Computed values

Compound	Symmetry	System	Method	Remark	Computed band gap E$_g$ [eV]	experiment
InGaAs2	Cm	Cm order with 39% unlike pairs	PBEsol+D3(BJ)	-	0.00	Ga0.5In0.5As (alloy, F-43m): band gap = 0.81 eV
Ru$_3$AgSi$_2$	P6/mmm	-	GGA-PBEsol	-	0.00	-
double perovskite MoNiBa$_2$O$_6$	Fm$\bar{3}$m	-	GGA-PBE	-	0.97	-
In2AlN3	P3m1	-	HSE06 hybrid DFT	-	1.02	-
ordered ZnS$_{0.75}$Se$_{0.25}$	P3m1	-	GLLB-SC	-	2.90	-
ordered W$_{0.5}$Mo$_{0.5}$Se$_2$	P2$_1$/m	uniaxial strain ∥ [100]: +2.4%, transverse dimensions constant	DFT-LDA	-	0.00	W0.5Mo0.5Se2 (monolayer, P63/mmc): optical gap = 1.57 eV (monolayer, 300 K, photoluminescence)
CoSnO3	R-3	-	PBEsol+U	-	1.05	-
VTaN$_2$	Pmm2	uniaxial strain ∥ [100]: -3%, transverse dimensions constant	revPBE	-	0.00	-
Cd$_2$Ge$_2$N$_3$I$_3$	R3	-	HSE06 hybrid DFT	-	0.00	-
CdGeN$_2$ (cadmium germanium nitride)	P2$_1$/c	-	GGA-PBE	-	0.67	-
TiSnS2Se2	-	sheet, on the lattice of HfSnS2Se2	rev-vdW-DF2	-	0.00	-
GaInO$_3$	Pnma	-	r2SCAN meta-GGA	-	2.45	GaInO3 (β-Ga2O3 type, C2/m): band gap = 3.3 eV (approximate)
PbO (lead(II) oxide)	-	two-dimensional (2D) nanosheet, in the SnO lattice	r2SCAN meta-GGA	-	3.58	-
AuZn	P63/mmc	on the lattice of AuSn	vdW-DF	-	0.00	unstrained AuZn (CsCl type, Pm-3m): band gap = 0 eV (a metal, no gap)
ordered Ga$_{0.5}$Al$_{0.5}$As$_{0.5}$Sb$_{0.5}$	P3m1	biaxial ε$_∥$ = +2%, (0001) plane	rev-vdW-DF2	-	0.22	-
HgAu$_5$SbO$_6$	P$\bar{3}$1c	-	r2SCAN0	doubtful: the step to a band edge, which was taken from another method's bands, may not hold here	0.65	-
hexagonal antiperovskite SbBa$_3$N	P6$_3$/mmc	-	HSE06 hybrid DFT	-	1.52	-
ScAuSe$_2$	P3m1	in the AuAlSe$_2$ lattice	GGA-PBEsol	-	0.00	-
ZrWSn2S4	P-6m2	+1.5% biaxial strain in the (0001) plane	rev-vdW-DF2	-	0.00	-
Pd$_3$Lu	Pm$\bar{3}$m	-	GGA-PBE	-	0.00	band gap = 0 eV (a metal, no gap)
Sn$_2$AuSb$_2$	C2/c	-	GGA-PBE	-	0.00	-
ScAlO$_3$ (scandium aluminate)	R3c	-	GGA-PBEsol	-	4.75	-
NiPtMo$_2$	Pmmm	-	DFT-LDA	-	0.00	-
ordered InGa$_{0.5}$Al$_{0.5}$O$_3$	P$\bar{6}$m2	+3% [11$\bar{2}$0] uniaxial strain	DFT-LDA	-	1.92	-